Simulation summary

When Cs<sub>3</sub>BrI<sub>2</sub> (space group C2/m, No. 12) is calculated with HSE06@PBE, the theoretical VBM–CBM gap is 4.9 eV. When HfSn<sub>3</sub>Se<sub>8</sub> (space group P-4m2, No. 115) (at 8 gigapascals) is calculated with DFT (PBE) (remark: doubtful: the average over energy may be far from the value at the Fermi level itself, and can even change the other way), the DOS within ~0.4 eV of E<sub>F</sub> is 0.217 states/eV per atom. We ran PBEsol+SOC on ZrAl (space group P4/mmm, No. 123) and found that its DOS within ~0.2 eV of E<sub>F</sub> is 0.763 states/eV per atom and its avg. Fermi velocity v<sub>F</sub> is 4.822 10⁵ m/s. When Au<sub>4</sub>OS (space group P-43m, No. 215) is calculated with DFT (PBE), the lowest Γ-point phonon frequency excluding acoustic modes (imaginary reported as negative) is 37.79 cm^-1. When Co<sub>3</sub>NiSi<sub>4</sub> (space group R3, No. 146) (uniaxial [0001] strain of +2.4%, laterally clamped) is calculated with DFT-LDA, the DOS within ~0.2 eV of E<sub>F</sub> is 0.395 states/eV per atom and the stress along the uniaxial loading direction (positive for tension) is 9.057 GPa. When Ti<sub>2</sub>Ag (space group I4/mmm, No. 139) (at 1.5 gigapascals) is calculated with DFT (PBEsol), the unit cell dimension a is 2.878 Å, the cell length c is 11.85 Å, the ρ is 6.892 g/cm^3, the avg. NN distance r<sub>NN</sub> is 2.797 Å, the shortest Ti–neighbor distance in the first coordination shell is 2.758 Å and the maximum first-shell bond length around titanium is 2.878 Å. Experimentally, Ti2Ag (MoSi2 type (C11b), I4/mmm) at ambient pressure has a = 2.96, c = 11.85 Å (converted to the accepted unit cell). We ran HSE06@PBE on wurtzite AlSb (space group P63mc) (+2% biaxial strain in the (10-10) plane, other dimensions held) and found that its theoretical direct band gap is 1.404 eV. Experiment gives unstrained AlSb (F-43m) a smallest direct gap of 2.3 eV (300 K). We ran PET-OMat-S (machine-learned potential) on YInSc<sub>2</sub>O<sub>6</sub> (space group R32, No. 155) (at 16 gigapascals) and found that its volume is 12 Å³ per atom. We ran MACE-MPA-0 (machine-learned potential) on ordered PtIn<sub>1.5</sub>Ga<sub>0.5</sub> (space group P-4m2, No. 115) (uniaxial [100] strain of +2%, laterally clamped) and found that its strain energy is 3.159 meV/atom and its stress along the uniaxial loading direction (positive for tension) is 2.310 GPa. When Cd<sub>2</sub>AsCl (space group R3m, No. 160) is calculated with PET-OMAD-S (machine-learned potential), the lowest Γ-point phonon frequency excluding acoustic modes (imaginary reported as negative) is 23.96 cm^-1. We ran DFT (PBE) on Fe<sub>3</sub>CoB<sub>4</sub> (space group Pm, No. 6) (-2.25% (001) biaxial strain, out-of-plane dimension fixed) and found that its DOS within ~0.2 eV of E<sub>F</sub> is 0.639 states/eV per atom, its spin polarization P close to the Fermi level is -70.79 %, its max. atomic spin moment m<sub>s</sub> is 1.254 μB and its average in-plane stress (tensile positive) is -17.35 GPa. When Ta<sub>2</sub>NbWO<sub>8</sub> (space group P2/m, No. 10) is calculated with DFT (PBEsol), the DOS within ~0.4 eV of E<sub>F</sub> is 0.442 states/eV per atom. We ran DFT (PBEsol) on AgIn5Te8 (space group C2) (at 3 GPa) (remark: doubtful: the gap is so narrow that the bands may be crossed or inverted) and found that its theoretical VBM–CBM gap is 0.1 eV. In the lab, AgIn5Te8 (alloy, I-42m) at ambient pressure shows a band gap of 0.99 eV (UV-vis absorption). We ran PET-MAD-S 1.6 (machine-learned potential) on Mg3Sn (space group Pm-3m) and found that its compression modulus is 45 GPa. When K<sub>3</sub>InF<sub>6</sub> (space group Fm-3m, No. 225) is calculated with DFT-LDA, the electron band mass is 0.57 m₀. We ran PBE0@PBE on perovskite BaZrS3 (space group Pnma) (+3% biaxial strain in the (010) plane, other dimensions held) and found that its theoretical direct band gap is 2.754 eV. Experiment gives unstrained BaZrS3 (perovskite, Pnma) a band gap of 1.73 eV (direct, UV-Vis and photoluminescence).